With HSE, we obtain for Be3N2 (R-3c) a calculated energy band gap of 5.6 eV. When Be3N2 (Ia-3) is measured, the band gap is 3.8 eV (film, ellipsometry).